{"formula": "Ru4FeGa5", "sg": "P4/mmm", "case": "(110)-oriented surface, 4.2 Å thick layer", "xc": "HSEsol", "calculated band gap [eV]": 0.00}
{"formula": "BaSiTe3", "sg": "P-1", "case": "(010) surface, 7.7 Å film", "xc": "HSE12", "calculated band gap [eV]": 2.18}
{"formula": "InNbO4", "sg": "C2/m", "case": "(001) surface, 13.3 Å film", "xc": "r2SCAN+rVV10", "calculated band gap [eV]": 3.38}
{"formula": "BaIr2Sn2", "sg": "P4/nmm", "case": "(100)-oriented surface, 9.1 Å thick layer", "xc": "TASK", "calculated band gap [eV]": 0.00}
{"formula": "GdPdSb", "case": "(10-10) film, about 8 Å thick, with Ni for the outermost Pd", "xc": "HSE03", "remark": "doubtful", "calculated band gap [eV]": 0.31}
{"formula": "V4W", "sg": "R-3m", "xc": "mTASK", "calculated band gap [eV]": 0.00}
{"formula": "Pu2ZnPd3", "sg": "R-3m", "xc": "r2SCAN", "calculated band gap [eV]": 0.00}
{"formula": "Sc4Zn3Al", "sg": "R-3m", "case": "(11-20) surface, 11.7 Å film", "xc": "PBEsol", "calculated band gap [eV]": 0.00}
{"formula": "FeCo5", "sg": "P-62m", "case": "(10-10) surface, 7.4 Å film", "xc": "LDA", "calculated band gap [eV]": 0.00}
{"formula": "Cr2B", "sg": "Fddd", "case": "(010) surface, 7.3 Å film", "xc": "TASK", "calculated band gap [eV]": 0.00, "expt.": "bulk Cr2B (Fddd): band gap 0 eV (a metal, no gap)"}
{"formula": "TlAgSnFCl5", "sg": "Imm2", "xc": "r2SCAN0", "calculated band gap [eV]": 3.97}
{"formula": "In4SbSe3", "sg": "I4/mmm", "case": "(100)-oriented surface, 14.7 Å thick layer", "xc": "HSE06", "calculated band gap [eV]": 0.00}
{"formula": "YScPd2", "case": "(110) film, about 7 Å thick, with Pt for the outermost Pd", "xc": "HSE06", "calculated band gap [eV]": 0.00}
{"formula": "L10 VPt", "case": "(101)-oriented surface, 11.0 Å thick layer", "xc": "PBEsol", "calculated band gap [eV]": 0.00}
{"formula": "NaLi2Sb", "sg": "Fm-3m", "case": "(110)-oriented surface, 16.7 Å thick layer", "xc": "HISS+SOC", "calculated band gap [eV]": 1.41}
{"formula": "HfTi3C2As2", "sg": "P3m1", "case": "(11-20)-oriented surface, 8.0 Å thick layer", "xc": "PBEsol", "calculated band gap [eV]": 0.00}